Computed values

Calculations on Fe2Pt7 in #162 (+1.5% [0001] uniaxial strain, lateral dimensions fixed) with DFT-PBEsol yield a net magnetic moment μ of 0.94 μB per atom. Calculations on MnFe3PtNi in Pm with vdW-DF2 yield a net magnetic moment μ of 1.57 μB per atom. Calculations on Co2Cu5Ni5 in C2/m with optPBE-vdW yield a net magnetic moment μ of 0.44 μB per atom. With LAK, we obtain for MnPd3Ag4 in #71 (ferromagnetic) a net magnetic moment μ of 0.59 μB per atom. Calculations on ScTi2NbO7 in #63 (at the lattice parameters of Lu2ScNbO7) with DFT-r2SCAN yield a net magnetic moment μ of 0.18 μB per atom. Calculations on Ca2FeMoO6 in #123 with TASK yield a net magnetic moment μ of 0.52 μB per atom. Experiment gives Ca2FeMoO6 (monoclinic double perovskite, P21/c) a saturation moment per atom of 0.37 μB (ceramic, SQUID magnetometry). Calculations on GdAgO2 in #194 with DFT-PBEsol yield a net magnetic moment μ of 1.75 μB per atom. Calculations on BaNi4O7 in #176 (at the lattice parameters of BaFe4O7) with DFT-HSE06 (remark: doubtful) yield a net magnetic moment μ of 0.33 μB per atom. Calculations on DyAgCu4 in F-43m with DFT-PBEsol yield a net magnetic moment μ of 0.81 μB per atom. In experiments on DyAgCu4 (F-43m), the saturation moment per atom is 1.47 μB (AuBe5 type, polycrystal, 4.2 K, extrapolated to infinite field, Faraday magnetization). Calculations on Co2RuSi2 in #160 (at the lattice parameters of Co2NiSi2) with DFT-PBEsol yield a net magnetic moment μ of 0.21 μB per atom. With DFT-PBEsol, we obtain for Nd2MnRePb2 in #115 a net magnetic moment μ of 1.58 μB per atom. Calculations on CoNiB in #39 ((100)-plane biaxial strain: +0.75%) with DFT-PBEsol (remark: doubtful) yield a net magnetic moment μ of 0.17 μB per atom. Calculations on Cs5CoSO2 in P4/mmm with DFT-HSE06 yield a net magnetic moment μ of 0.22 μB per atom. Calculations on SrFe2Se6 in #162 (at a pressure of 1 GPa) with PBEsol+SOC (remark: doubtful: the cells may differ in a second way, such as a distortion that only some of them made, so their differences needn't come from the stated change) yield a net magnetic moment μ of 0.34 μB per atom. Calculations on Fe2WCSn in #123 ((001)-plane biaxial strain: -1%) with r2SCAN+rVV10 yield a net magnetic moment μ of 0.78 μB per atom. With SCAN+rVV10, we obtain for TiOsFeAl in #216 a net magnetic moment μ of 0.23 μB per atom. Calculations on MgMnSn in P4/nmm (spins ferromagnetic) with DFT-r2SCAN yield a net magnetic moment μ of 1.13 μB per atom. With PBEsol+U, we obtain for a sheet of NpI3 a net magnetic moment μ of 1.00 μB per atom. With DFT-HSE06, we obtain for LaCr2AlO6 in R3 (remark: not the ground state) a net magnetic moment μ of 0.60 μB per atom. Calculations on MnPt2Al4 in #166 with DFT (LDA) yield a net magnetic moment μ of 0.25 μB per atom. Calculations on CoNiInSb in Pmma (-1.5% biaxial strain in the (100) plane) with DFT-HSE06 (remark: doubtful: the cells may be in different spin or electronic states, so their differences needn't come from the stated change) yield a net magnetic moment μ of 0.36 μB per atom. With BEEF-vdW, we obtain for FeIr3 in #221 (+1.6% [001] uniaxial strain, lateral dimensions fixed) a net magnetic moment μ of 0.00 μB per atom. With rVV10, we obtain for Cu2MnGeS4 in I-42m (+2% biaxial strain in the (001) plane, other dimensions held) a net magnetic moment μ of 0.62 μB per atom. Calculations on Ti2NbMoSe8 in Cm (+1.5% biaxial strain in the (100) plane) with HISS yield a net magnetic moment μ of 0.08 μB per atom. With DFT-PBEsol, we obtain for NiTaF6 in #123 (P4/mmm site ordering, fraction of unlike pairs = 33%) a net magnetic moment μ of 0.24 μB per atom. With DFT-r2SCAN, we obtain for Co3CuNi4 in #8 (+3% (001) biaxial strain, out-of-plane dimension fixed) a net magnetic moment μ of 1.08 μB per atom. Calculations on Co2AgPd in #11 (at the lattice parameters of Co2NiPd) with EV93 yield a net magnetic moment μ of 0.91 μB per atom. With OFR2, we obtain for Fe4RhGa5 in #123 a net magnetic moment μ of 0.26 μB per atom. Calculations on MnFePtNi in #47 ((001)-plane biaxial strain: +0.75%) with DFT-PBEsol yield a net magnetic moment μ of 0.00 μB per atom. Calculations on CrHfCN in Fdd2 with DFT-PBEsol (remark: doubtful: it relaxed to a cell whose proportions differ from the given one's by over 8%) yield a net magnetic moment μ of 0.57 μB per atom. Calculations on Fe6Si in #166 with OFR2 yield a net magnetic moment μ of 1.78 μB per atom. With DFT-r2SCAN, we obtain for Mn2CuC in R-3m a net magnetic moment μ of 1.38 μB per atom.